First-principles data

compound  symmetry  system  experimental value  functional  remark  result
tetragonal BaAu₂O₂  I4₁/amd  -  -  r2SCAN meta-GGA  -  theoretical energy gap 1.97 eV
HGaO2  R3m  -  HGaO2 (Pnma): volume 8.21 Å³/atom (303 K, diffraction)  MACE-MPA-0 (machine-learned potential)  -  cell volume per atom 9.1 Å3/atom
La2PtO2  I4/mmm  -  -  r2SCAN meta-GGA  doubtful  CBM effective mass 0.41 m_e
4H-SnS₂  -  +0.75% [11̄00]/[112̄0] shear strain  unstrained SnS2 (P-3m1): highest zone-centre phonon 339 cm⁻¹ (single crystal, room-temperature far-infrared reflectivity)  r2SCAN+D3(BJ)  without LO-TO splitting  ω_max(Γ) 363 cm⁻¹
tetragonal TiNb₅W₂Al₄  I4mm  +3.6% [110]/[001] shear strain  -  MACE-MPA-0 (machine-learned potential)  doubtful: the cells may differ in a second way, such as a distortion that only some of them made, so their differences needn't come from the stated change; without LO-TO splitting  ω_max(Γ) 314 cm⁻¹
tetragonal Ti₂WPd  P4/mmm  -  -  MACE-MPA-0 (machine-learned potential)  -  K_0 159 GPa
tetragonal Ga₂S₂Te  I4₁md  (110) in-plane biaxial strain of +1.5%, no out-of-plane cell relaxation  -  MACE-MPA-0 (machine-learned potential)  -  E_strained − E_unstrained 2.422 meV atom⁻¹; average of the two in-plane principal stresses (tension taken as positive) 0.916 GPa
trigonal CdSe  P3₂21  at the lattice parameters of HgSe  -  HSE06+D3  -  highest zone-center phonon frequency of the computed cell 179.1 cm⁻¹
ZrMoS2Te2  P-6m2  -  -  r2SCAN+rVV10  -  net magnetic moment μ 0.01 μB/atom
monoclinic Na₂TeBr₃Cl₃  Cm  -  -  DFT (PBEsol)  -  lowest Γ-point phonon frequency excluding acoustic modes (imaginary reported as negative) -30.79 cm⁻¹; orientationally averaged electronic relative permittivity ε_r,∞ 3.772; polarization-averaged long-wavelength refractive index 1.942
CuLi  Pm-3m  -  -  GW (G0W0 from PBEsol)  -  theoretical energy gap 0.00 eV
monoclinic Cd₂Sn₂As₂BiSb  C2  -  -  HSE06 hybrid DFT  -  formation energy -0.09 eV/atom
trigonal KLiPdCl₆  P312  -  -  r2SCAN+D3(BJ)  without LO-TO splitting  ω_max(Γ) 350 cm⁻¹
TaTi3CN3  P-6m2  -  -  SevenNet-0 (machine-learned potential)  -  lowest Γ-point phonon frequency excluding acoustic modes (imaginary reported as negative) 109.0 cm⁻¹
trigonal Mg₂SiO₄  P3̄m1  -1.2% uniaxial deformation along [11̄00]  unstrained Mg2SiO4 (forsterite, Pnma): density 3.214 g/cm³ (at STP)  r2SCAN meta-GGA  -  cell length a 5.893 Å; c 4.783 Å; density 3.220 g/cm^3; average nearest-neighbour interatomic distance 1.764 Å; shortest center-to-vertex distance in the O coordination polyhedron 1.615 Å; distance from oxygen to the furthest atom in its first coordination sphere 1.654 Å
rhombohedral In₂Ga₂P₃Sb  R3m  -  -  SG4  -  mean density of states in a window of roughly ±0.2 eV centred on E_F 0.031 states/eV per atom
L12 Pd₃Au  Pm3̄m  -  -  optB88-vdW  -  formation energy -0.05 eV/atom
Sr4CdO5  I4/mmm  -  -  DFT (PBEsol)  -  lowest Γ-point phonon frequency excluding acoustic modes (imaginary reported as negative) -57.68 cm⁻¹; orientationally averaged electronic relative permittivity ε_r,∞ 4.411; polarization-averaged long-wavelength refractive index 2.100; birefringence (n_e − n_o) -0.006
Ir  I4/mmm  -  -  DFT (PBEsol)  doubtful: the cell is unstable against strain in DFT  stiffness matrix element C11 323.1 GPa; stiffness matrix element C12 473.9 GPa; stiffness matrix element C13 217.4 GPa; stiffness matrix element C33 801.0 GPa; stiffness matrix element C44 195.9 GPa
tetragonal La₂NiCuC  P4/mmm  -  -  DFT (PBEsol)  -  ρλ figure of merit for basal-plane transport 16.69 10⁻¹⁶ Ω m²; ρλ figure of merit for c-axis transport 6.981 10⁻¹⁶ Ω m²; isotropic Poisson ratio (VRH) 0.329; v_L (polycrystal) 4.497 km/s; polycrystalline shear wave velocity 2.268 km/s; Debye temperature from elastic constants 279.7 K
orthorhombic CaPtH₄  Immm  -  -  SevenNet-0 (machine-learned potential)  doubtful: it relaxed to a cell whose proportions differ from the given one's by over 8%  lowest Γ-point phonon frequency excluding acoustic modes (imaginary reported as negative) -260.5 cm⁻¹
Nb3Ru6In2Ga  Immm  -  -  PET-OMAD-S (machine-learned potential)  -  polycrystalline shear wave velocity 3.175 km/s; Debye temperature from elastic constants 425.5 K
tetragonal AgGaI₄  I4̄  -  -  DFT-LDA  doubtful: it includes the strain energy of another functional's geometry  formation energy -0.70 eV/atom
rhombohedral Cd₃Zn₄Se₇  R3m  -  -  r2SCAN meta-GGA  -  cell volume per atom 25.3 Å3/atom